How well do first-principles methods describe C8H5NO6 (C2/c)?

Volume
- calculated, r2SCAN+rVV10: 10.36 Å³/atom
- measured: 10.83 Å³/atom (150 K, diffraction)